| Formula | Symmetry | Theory | Remark | Result | experimental value |
|---|---|---|---|---|---|
| MnB4 | P21/c | BEEF-vdW | - | bulk modulus 271 GPa | bulk modulus 254 GPa (monoclinic, Peierls-distorted, synchrotron powder X-ray diffraction in diamond anvil cell) |
| cubic USi3 | Pm-3m | BEEF-vdW | - | lattice constant a 4.023 Å | a = 4.035 Å (Cu3Au type) |
| monoclinic Rb2Zn3Se4O12 | P2_1/c | B3LYP | - | energy of formation -1.3 eV/atom | - |
| 211 MAX phase AlCr2C | - | SCAN | - | volume 11 Å³/atom | - |
| alpha-SnS | - | HSE06 | - | volume 25 Å³/atom | volume 24.31 Å³/atom (diffraction) |
| tetragonal Ag2KSbS4 | I-42m | vdW-DF-cx | - | volume 25 Å³/atom | volume 25.01 Å³/atom (diffraction) |
| calcite-type FeCO3 | - | r²SCAN+U | - | bulk modulus 124 GPa | bulk modulus 123.7 GPa (siderite, isotropic polycrystal average) |
| Ba | Im-3m | vdW-DF-cx | - | longitudinal speed of sound 2.12 km/s; transverse speed of sound 1.26 km/s; Debye temperature 103 K | longitudinal speed of sound 2080 m/s (bcc, 293 K), transverse speed of sound 1160 m/s (295 K), Debye temperature 110 K (compiled low-temperature limit) |
| cubic SrF2 | Fm-3m | PBE0 | - | TO phonon at Γ 208 cm⁻¹ | zone-centre TO phonon 219 cm⁻¹ (fluorite, F1u mode, infrared) |
| B19 PtTi | Pmma | rev-vdW-DF2 | - | lattice constant a 4.607 Å; lattice constant b 2.758 Å; lattice constant c 4.849 Å | a = 4.55 Å (powder, X-ray diffraction, on the paper's own axes) |
| monoclinic Pt3Ta | P2_1/m | r²SCAN | - | volume 16 Å³/atom | volume 15.35 Å³/atom (diffraction) |
| matlockite-type SrClF | P4/nmm | PBE | - | bulk modulus 47 GPa | bulk modulus 61 GPa |
| B2 LaMg | Pm-3m | PBEsol | - | lattice constant a 3.910 Å | a = 3.97 Å (CsCl type) |
| hexagonal Co3YB2 | P6/mmm | PBEsol | - | net moment 0.0 μB/atom | - |
| trigonal Bi4GeTe7 | P-3m1 | B3LYP | it relaxed far from the starting structure | theoretical least direct gap 1.78 eV | band gap 0.22 eV (0 K) |
| rock-salt UN | - | revPBE | - | volume 15 Å³/atom | volume 14.62 Å³/atom (diffraction) |